DFT results

We ran r²SCAN on Mg2MnCu3 (#160) and found that its V/N is 14.9 Å3/atom.
When Rb3YV2O8 (P-3m1) is calculated with r²SCAN, the V/N is 17.5 Å3/atom.
We ran r²SCAN on IrBeSi (#62) and found that its V/N is 12.0 Å3/atom.
When Ba2RhH5 (I4mm) is calculated with r²SCAN, the V/N is 16.2 Å3/atom.
We ran r²SCAN on MgCo6Ge6 (#191) and found that its V/N is 12.8 Å3/atom. Measurements on MgCo6Ge6 (P6/mmm) find a volume of 13.27 Å³/atom (diffraction).
When Ba3Pd2O4Br2 (I4/mmm) is calculated with rev-vdW-DF2, the V/N is 19.7 Å3/atom.
We ran r²SCAN on CsLiMoO4 (I-4) and found that its V/N is 21.7 Å3/atom.
We ran r2SCAN+rVV10 on Cr2VS3 (P63/mcm) and found that its V/N is 15.8 Å3/atom.
When Na2Hg2Te3 (I213) is calculated with HSE06+D3, the V/N is 33.4 Å3/atom.
We ran GGA-PBE on HfF4 (Cmcm) and found that its V/N is 11.7 Å3/atom. As measured, HfF4 (C2/c) has a volume of 11.89 Å³/atom (diffraction).
We ran r²SCAN on Sn2GeAs2 (#164) and found that its V/N is 28.8 Å3/atom.
We ran GGA-PBE on TiPd2 (P6422) and found that its V/N is 15.5 Å3/atom.
When NaBaF3 (#221) is calculated with r²SCAN, the V/N is 14.8 Å3/atom.
When Ho3Pt2Al3Si (#189) is calculated with GGA-PBE, the V/N is 19.8 Å3/atom.
When MgIn2Se4 (#166) is calculated with r2SCAN+rVV10, the V/N is 27.1 Å3/atom.
When TlRhSnBr6 (#5) is calculated with vdW-DF-cx, the V/N is 28.6 Å3/atom.